Simulation summary

maslovite (BiPtTe), Se_Te center, 1 in 8; DFT (PBEsol); DOS within ~0.4 eV of EF: 0.452 states/eV per atom
monoclinic Ge2O8SiSn [Pm]; r2SCAN+rVV10 (remark: doubtful: it includes the strain energy of another functional's geometry); ΔEf: -2.14 eV atom⁻¹
trigonal AlInN3Y(11-20) slab [P3m1], 9.7 Å film; rVV10; IP: 3.97 eV
orthorhombic CNTa2 [Imm2]; PW91; DOS within ~0.2 eV of EF: 0.510 states/eV per atom
shandite-type Ni3S2Sn2, Pb_Sn center (8-fold site), 1 in 8; DFT (PBEsol); cell parameter a: 5.458 angstrom; c lattice constant: 13.04 angstrom; average distance from the dopant site to its 8 nearest neighbors: 2.829 angstrom; atomic volume change ΔΩ/Ω0: 1.370 %
monoclinic S2Se2SnZr [Pm]; PBE+D3(BJ); cell parameter a: 5.888 angstrom; cell length b: 3.707 angstrom; c lattice constant: 6.530 angstrom; ρ_calc: 5.037 g/cm³; average nearest-neighbor distance ⟨dNN⟩: 2.588 angstrom; conventional unit cell angle β: 92.10 °
NaHg2 [P6/mmm], (10-10) surface, 17.9 Å film; DFT (PBE); DOS within ~0.2 eV of EF: 0.385 states/eV per atom
orthorhombic AlGaInSb3 [Imm2], In_i^{0} center, 30-atom cell, from the pure elements; DFT (PBE) (remark: doubtful: it includes the strain energy of another functional's geometry); energy of formation: 1.91 eV
InGa3Al2N6 [R3]; DFT (PBEsol); cell parameter a: 5.572 angstrom; c lattice constant: 15.60 angstrom
NbMoSe4, sheet; DFT-LDA; vacuum work function: 5.76 eV
orthorhombic BiBr2CrS2 [Pmm2], two-dimensional (2D) nanosheet, 2 layers; DFT-LDA; DOS within ~0.2 eV of EF: 0.266 states/eV per atom; spin polarisation of the electronic states near the Fermi level: 99.96 %; largest atomic spin magnetic moment: 3.354 μB
CdCuF4 [I4/mcm], Cr substituting for Cu, 1 in 4; PBE+U; total spin moment ms of the cell: 7 μB; largest atomic spin magnetic moment: 3.791 μB
rutile F2Mg [P42/mnm]; HSE06@PBE; computed largest spacing between adjacent energy levels near the Fermi level: 9.374 eV; computed energy gap between occupied and unoccupied states: 9.374 eV [lab value: band gap 12.4 eV (reflectance)]
rhombohedral ordered Ga0.8Al0.2P [R3m]; DFT-LDA; hole conductivity effective mass (directional harmonic mean): 0.222 m_0
AlBN2, (11-20) film, about 9 Å thick ({110} on the underlying cubic axes), with P for the outermost N; HSE06@PBE; computed direct band gap: 3.070 eV
orthorhombic MoNbS4 [Pmma], Bi_Nb center, 1 in 4; DFT-LDA; DOS within ~0.4 eV of EF: 0.407 states/eV per atom
CdSe, (110) film, about 13 Å thick; DFT-LDA; IP: 5.90 eV
VTaO4 [Pmn21]; r2SCAN+rVV10; DOS within ~0.4 eV of EF: 0.344 states/eV per atom; spin polarisation of the electronic states near the Fermi level: 77.17 %; largest atomic spin magnetic moment: 1.780 μB
orthorhombic GeSc2Se2Te2 [Pmm2]; DFT (PBE); cell parameter a: 5.670 angstrom; cell length b: 5.749 angstrom; c lattice constant: 11.54 angstrom; ρ_calc: 5.084 g/cm³; average nearest-neighbor distance ⟨dNN⟩: 2.763 angstrom; average distance from Sc to its 6 nearest neighbors: 2.839 angstrom
YInGa2O6 [R3]; DFT (PBEsol); hole conductivity effective mass (directional harmonic mean): 1.778 m_0
monoclinic ordered Sn0.25Ge1.75C [Cm], Ga_C center (site 2 of 4), 25% Ga; DFT (r2SCAN); DOS within ~0.4 eV of EF: 0.136 states/eV per atom
CoPt2Ni [Pmmm], (110) surface, 4.3 Å film; DFT (PBEsol); DOS within ~0.2 eV of EF: 1.523 states/eV per atom; spin polarisation of the electronic states near the Fermi level: -56.08 %; largest atomic spin magnetic moment: 2.099 μB
MnZnPd2 [Pmmm], (110) surface, 4.5 Å film; DFT (PBE); surface formation energy: 1.21 J/m²
trigonal N2SiZn [P3m1]; DFT (PBEsol); average electron effective mass: 0.23 m_0